Q: What does LDA give for Sc3Pb2 [R-3m]?
A: The density of states within about 0.2 eV of the Fermi level is 1.268 states/eV per atom.

Q: What does PBEsol give for BaSr2Mg [P4/mmm]?
A: The elastic Debye temperature is 151.8 K.

When CaTaN2 (R-3m) is measured, the formation enthalpy is -643.7 kJ/mol (powder, high-temperature oxide melt drop solution calorimetry).
Q: What does r2SCAN+D3(BJ) give for CaTaN2 [R-3m]?
A: The formation energy is -1.5 eV/atom.

Task: estimate the r2SCAN result for ScPdF6 [P-1].
Answer: volume 14 Å³/atom

Q: What does r2SCAN+SOC give for In7Sn2 [P-31m]?
A: The density of states within about 0.4 eV of the Fermi level is 0.434 states/eV per atom.

Q: What does GW (G0W0 from HSE06) give for InAl3P4 [P-4m2]?
A: The calculated smallest direct gap is 2.594 eV.

Q: What does AM05 give for ordered In0.25Ga0.25Al0.5Sb [Cm]?
A: The mean electron effective mass is 0.03 m_e.

Task: estimate the HSE06 result for Co2NiAl3 [P4/mmm] (remark: without LO-TO splitting).
Answer: highest zone-center phonon frequency 416 cm-1

Q: What does optB88-vdW give for Li2Ba2ZrSe4S [Cm] (remark: doubtful: it includes the strain energy of another functional's geometry)?
A: The formation energy is -1.8 eV/atom.

Task: estimate the r2SCAN result for Ag3Al [P-6m2].
Answer: bulk modulus 106 GPa

Q: What does r2SCAN give for Mg2NH [R-3m]?
A: The formation energy is -0.7 eV/atom.

Q: What does PET-MAD-S 1.6 (machine-learned potential) give for BaGa2Se2Te2 [Cccm]?
A: The volume is 33 Å³/atom.

Task: estimate the PBEsol result for ordered In0.2Ga0.8P [R3m] (+1% uniaxial strain along [0001]).
Answer: calculated band gap 1.0 eV

Task: estimate the PET-OMAD-S (machine-learned potential) result for ordered In0.5Ga0.25Al0.25P [Pm] (-2% uniaxial strain along [010]).
Answer: energy relative to the unstrained cell 2.696 meV/atom and uniaxial stress, positive in tension -1.894 GPa

Task: estimate the r2SCAN+D3(BJ) result for YClBr2 [C2/m] (+1.5% biaxial strain in the (001) plane) (remark: without LO-TO splitting).
Answer: highest zone-center phonon frequency 259 cm-1

Task: estimate the DD-r2SCANH result for InGeCrF6 [P3] (on the lattice of InSnCrF6).
Answer: calculated band gap 4.2 eV

Q: What does LDA give for Ti4IrAu [P4/mmm] (on the lattice of Ti4IrCu)?
A: The calculated band gap is 0.0 eV.

Q: What does r2SCAN give for Ba4CuZn [P4/mmm] (on the lattice of Ba4AgZn)?
A: The resistivity times mean free path, ρλ (along c) is 27.34 10⁻¹⁶ Ω m².

Task: estimate the r2SCAN result for ordered Mg0.5Cd0.5Te [R3m].
Answer: lowest optical phonon at the zone centre (negative if imaginary) 34.95 cm⁻¹

Q: What does HSE06 give for AgAuCd2Ga2Te6 [P1]?
A: The volume is 32 Å³/atom.

Task: estimate the HSE03 result for SrMg2PtPb [Fmm2].
Answer: volume 25 Å³/atom

Q: What does DD-PBE0 give for orthorhombic SiS2 [Ibam]?
A: The calculated band gap is 5.0 eV.

Task: estimate the HSE06 result for HfW3 [P4/mmm].
Answer: bulk modulus 253 GPa

Q: What does M06 give for MgZn2Te3 [P3m1]?
A: The calculated smallest direct gap is 2.691 eV.